Calculated properties

formula, symmetry, case, functional, result, lab value
ordered Mg0.75Hg0.25S, "P-43m, #215", -, HSE06, calculated minimum direct band gap 2.98 eV; calculated electronic band gap E_g with SOC included 2.94 eV, -
GaInZnP4H4, "I-4, #82", -, HSE06, calculated minimum direct band gap 2.80 eV; crystal density 3.21 g/cc; E_compound − E_competing phases 30 meV/atom, -
CdGe2O5, "Pbam, #55", -, HSE06, calculated minimum direct band gap 3.76 eV; calculated electronic band gap E_g with SOC included 3.74 eV, -
TiAl2La2CaO9, "P3c1, #158", -, HSE06, calculated minimum direct band gap 4.86 eV; calculated electronic band gap E_g with SOC included 4.77 eV, -
chalcopyrite BeGeAs2, -, -, HSE06, calculated minimum direct band gap 1.71 eV; calculated electronic band gap E_g with SOC included 1.18 eV, -
Ta2MnCu3Rb6Se4S8, "Fddd, #70", -, HSE06, calculated minimum direct band gap 1.32 eV; calculated electronic band gap E_g with SOC included 1.29 eV, -
W3Sc7O20, "P2, #3", spin polarization neglected, r2SCAN+U, calculated minimum direct band gap 3.06 eV, -
SbSeCl, "P3m1, #156", -, r2SCAN+D4, calculated minimum direct band gap 1.18 eV, -
Ba2PO4I, "I4/mcm, #140", -, HSE06, calculated minimum direct band gap 4.71 eV, -
orthorhombic Zn2BaAs2, -, -, HSE06, calculated minimum direct band gap 0.73 eV; calculated electronic band gap E_g with SOC included 0.66 eV, "Zn2BaAs2 (tetragonal ThCr2Si2-type (beta), I4/mmm): band gap 0.23 eV (ceramic, four-probe dc conductivity)"
Na2GeO3, "Cmc2_1, #36", -, PBEsol, calculated minimum direct band gap 3.34 eV, -
HgRaSe, "P4/nmm, #129", -, r2SCAN+rVV10, calculated minimum direct band gap 1.35 eV, -
body-centered tetragonal ZnO, -, -, HSE06, calculated minimum direct band gap 2.53 eV, ZnO (P63mc): band gap 3.2 eV (300 K)
LuLi3O3, "P2_1/m, #11", -, HSE06, calculated minimum direct band gap 6.27 eV; calculated electronic band gap E_g with SOC included 6.24 eV, -
AlY2LuO6, "P2_1/c, #14", -, HSE06, calculated minimum direct band gap 6.68 eV, -
Na6AlB29N26H18, "P3, #143", -, HSE06, calculated minimum direct band gap 3.81 eV, -